DFT results

mBJ run on CSe (Pnma, #62), at 0.5 GPa finished: theoretical direct band gap = 3.510 eV
HSE06 run on Hg2Zn2S3Se (R3m) finished: theoretical direct band gap = 1.189 eV
HSE06 run on Cs₂PdTeO₆ (P3̄m1, #164) finished: theoretical direct band gap = 4.133 eV
DSH run on WMoAs2Br2 (P3m1), +1% biaxial strain in the (0001) plane finished: theoretical direct band gap = 1.347 eV
HSE06 run on SrLaCuS3 (Cmcm), -0.8% uniaxial strain along [010] finished: theoretical direct band gap = 2.593 eV [lab value: unstrained SrLaCuS3 (alloy, Pnma): band gap 1.86 eV (diffuse reflectance)]
HSE06 run on CsAgAu₂Se₂ (C2/m, #12), -0.8% biaxial strain in the (001) plane finished: theoretical direct band gap = 2.923 eV, orientationally averaged effective hole mass (harmonic average) = 0.542 mₑ, strain energy = 0.179 meV per atom, direction-averaged in-plane stress σ_ip (positive for tension) = -0.123 GPa
LDA run on MgO (Fm-3m) finished: theoretical direct band gap = 5.019 eV [lab value: band gap 7.8 eV (direct)]
PBEsol run on MgZn₅O₆ (C222, #21), -0.8% biaxial strain in the (010) plane finished: theoretical direct band gap = 0.994 eV
optB88-vdW run on HgZnO2 (R-3m), -2.4% biaxial strain in the (10-10) plane, other dimensions held finished: theoretical direct band gap = 1.111 eV
HSE06 run on BaPdS3 (P63/mmc) finished: theoretical direct band gap = 1.159 eV
HSE06 run on Zn₆SSeTe₄ (Cm, #8) finished: theoretical direct band gap = 2.080 eV
evGW@r2SCAN run on Ba₃SrTaNbO₉ (P3m1, #156), +1% biaxial strain in the (0001) plane finished: theoretical direct band gap = 5.550 eV
TM run on Sr₃Sb₂O₈ (R3̄m, #166) finished: theoretical direct band gap = 2.879 eV
DD-r2SCANH run on C₅FeO₅ (C2/c, #15), at 2 GPa finished: theoretical direct band gap = 6.464 eV
HSE06+D3 run on C₄Br₂F₆Te (C2/c, #15), at 3 GPa finished: theoretical direct band gap = 3.376 eV
CAM-B3LYP run on AgGaTe2 (I-42d) finished: theoretical direct band gap = 3.448 eV [lab value: band gap 1.32 eV (chalcopyrite, 298 K, direct)]
HSE06 run on CaZnCdWO₆ (R3, #146) finished: theoretical direct band gap = 4.547 eV, median of the energy distribution of optical transitions = 9.313 eV
CAM-B3LYP run on chalcopyrite MgSiAs₂, +2.25% shear strain between [100] and [001] finished: theoretical direct band gap = 4.442 eV, median of the energy distribution of optical transitions = 7.664 eV [lab value: unstrained MgSiAs2 (I-42d): band gap 1.83 eV]
evGW0@PBEsol run on PF₃ (Ama2, #40), at 4 GPa finished: theoretical direct band gap = 10.09 eV
MGGAC run on Pb₂HfZrF₁₂ (C222, #21) finished: theoretical direct band gap = 5.550 eV
RS-DDH run on KVCl₆ (F4̄3m, #216), +1% uniaxial strain along [111] finished: theoretical direct band gap = 2.787 eV
optPBE-vdW run on C₄H₄TlI₃N₂ (P1̄, #2) finished: theoretical direct band gap = 1.866 eV
HISS run on Ge₈Cd₂SeS₅Te₄ (Cm, #8) finished: theoretical direct band gap = 1.458 eV
r2SCAN run on Zn2MoO4 (C2/c) (remark: doubtful: the cell may not be fully relaxed) finished: theoretical direct band gap = 0.781 eV
HSE06 run on BaPbSc4O8 (F-43m) finished: theoretical direct band gap = 4.046 eV
r2SCAN run on Li6UO6 (R-3m), +2% biaxial strain in the (0001) plane finished: theoretical direct band gap = 2.373 eV
r2SCAN+D3(BJ) run on CH₄N₂S (P2₁/c, #14), at 4 GPa finished: theoretical direct band gap = 4.405 eV
DD-PBE0 run on SO₂ (Aea2, #41) finished: theoretical direct band gap = 7.822 eV
HSE06 run on layered perovskite K₂SrTa₂O₇ finished: theoretical direct band gap = 4.131 eV, orientationally averaged effective hole mass (harmonic average) = 1.900 mₑ
HSE12 run on BaAg₂GeS₃Se (P2₁, #4), -3% biaxial strain in the (100) plane finished: theoretical direct band gap = 1.927 eV
BLYP run on C₄H₁₂I₄N₂ (P1̄, #2), at 6 GPa finished: theoretical direct band gap = 1.739 eV
DD-PBE0 run on monoclinic benzene (C₆H₆), -3% biaxial strain in the (001) plane finished: theoretical direct band gap = 7.115 eV